PBE+D3 gives HgMgTe4Zn2 [P-4m2] (uniaxial [100] strain of -2.25%) a direction-averaged hole mass m_h (harmonic mean) of 0.189 m0, a strain energy of 2.362 meV/atom and a tension-positive uniaxial stress of -1.056 GPa.
rigid-ion Morse (force field) gives Ba2O6SnTi [Amm2] (ε_biax = -1% in the (001) plane) (remark: doubtful) a strain energy of 2.797 meV/atom and a mean in-plane stress (negative in compression) of -3.391 GPa.
optB88-vdW predicts that Sn2NbSe3Te3 [P3m1] has a formation enthalpy of -0.29 eV/atom.
LDA gives O8ScTa2Y [P2] (ε_biax = +1% in the (001) plane) an average electron effective mass of 1.78 m0.
PBEsol gives nitratine (NaNO3) [R-3c] (+1.5% shear strain between [0001] and [11-20]) a calculated E_g (direct) of 3.327 eV.
PBE gives IrPtSi2 [Pmn2_1] (in the unit cell of IrNiSi2) an average nearest-neighbor distance ⟨d_NN⟩ of 2.371 Å and an avg. NN distance at the Pt site (10 neighbors) of 2.587 Å.
PBEsol predicts that Co4NbTa [P-6m2] has a V/N of 12.2 Å3/atom.
PET-OMAD-S (machine-learned potential) predicts that Ni3Sn4 [C2/m] (+1.6% (010) biaxial strain, out-of-plane dimension fixed) has a strain energy of 6.320 meV/atom and a mean in-plane stress (negative in compression) of 3.512 GPa.
As measured, CoFe (Pm-3m) has a volume of 11.66 Å³/atom (diffraction). TPSS predicts that B2 CoFe [Pm-3m] has a V/N of 11.2 Å3/atom.
Measurements on As3Ga4P (alloy, F-43m) find a band gap of 1.72 eV (film, photoluminescence). HSE06 gives As3Ga4P [Pmm2] a calculated E_g (direct) of 1.364 eV.
r2SCAN gives Ba3Hf2O9Sn [Pmmm] (in the unit cell of Ba3Ti2SnO9) a calculated E_g (direct) of 4.031 eV.
AM05 predicts that Al4GaP5 [I-4] has a direction-averaged hole mass m_h (harmonic mean) of 0.307 m0.